Calculated properties

compound  space group  case  theory  remark  result  measured
Cu4SnSiS6  Cm, monoclinic  -  r2SCAN  doubtful  harmonic average of the effective mass of holes over crystal directions 0.913 m₀  -
CsFeF6  R-3m, rhombohedral  -  PBEsol  without LO-TO splitting  top zone-centre optical mode 667 cm^-1  -
AlGeP  R3m, rhombohedral  keeping the AlSiP lattice  r2SCAN  -  mean NN distance 2.347 angstrom; avg. NN distance at the Ge site (4 neighbors) 2.388 angstrom  -
Bi5SbO8S  P1, triclinic  -  PBEsol  -  harmonic average of the effective mass of holes over crystal directions 1.845 m₀; modulus of rigidity (Hill average) 21.62 GPa; VRH-averaged elastic modulus E 47.05 GPa; largest normal-mode wavenumber at the simulation cell's Brillouin-zone center 613.3 cm^-1; ν_H 0.088; longitudinal sound speed in the polycrystalline material 2.407 km/s  -
VTaNbC3  C2  -  PBEsol+DMFT  -  highest long-lived on-site d-electron moment in the paramagnetic (PM) phase 0.260 μ_B; maximum equal-time d-shell moment 1.780 μ_B; mass enhancement m*/m 1.182  -
Hf2Sn2PtS10  P-3m1  -  PBEsol  doubtful: it includes the strain energy of another functional's geometry  heat of formation -0.9 eV/atom  -
Ag2HgSbTe4  I-42m, tetragonal  -  HSE06  -  volume per atom 35 Å^3/atom  -
BaLaRh2Ge2  P4mm, tetragonal  -  HSE06  doubtful: it relaxed to a cell whose proportions differ from the given one's by over 8%  heat of formation -0.9 eV/atom  -
LaAu2Ag2  I4/mmm, tetragonal  -  PBEsol  -  lowest zone-center optical phonon frequency (negative if imaginary) 67.42 cm^-1  -
VRuCo2  P4/mmm, tetragonal  -  rSCAN  -  computed bandgap energy 0.0 eV  -
Nb4GaSi  I422, tetragonal  -  MACE-MPA-0 (machine-learned potential)  -  volume per atom 17 Å^3/atom  -
Hg3Zn2Te5  I-4m2, tetragonal  ε = +2.4% along [001], all other strain components zero  PBEsol  without LO-TO splitting  top zone-centre optical mode 175 cm^-1  -
cubic ReO3  Pm-3m, cubic  +0.5% [111] uniaxial strain  PBEsol  -  volume per atom 13 Å^3/atom  unstrained ReO3 (Pm-3m): volume = 13.02 Å³/atom (diffraction)
MgScNO  P4/mmm, tetragonal  ε = +2.4% along [001], all other strain components zero  r2SCAN  -  energy difference ΔE with respect to the unstrained lattice 5.956 meV per atom; uniaxial stress (tension positive) 7.536 GPa  -
AgNi4Sn  F-43m  on the lattice of AgCu4Sn  MACE-MPA-0 (machine-learned potential)  without LO-TO splitting  top zone-centre optical mode 247 cm^-1  -
Ta2Ru  P4/mmm, tetragonal  -  r2SCAN  -  DOS near E_F (about ±0.2 eV) 0.763 states/eV per atom; free-carrier plasma energy averaged over all directions 3.933 eV; Drude ħω_p (ab-plane component) 4.379 eV; c-axis Drude plasma frequency 2.838 eV; ρ × λ (directional average) 13.05 10⁻¹⁶ Ω m²; in-plane ρλ product 10.40 10⁻¹⁶ Ω m²  -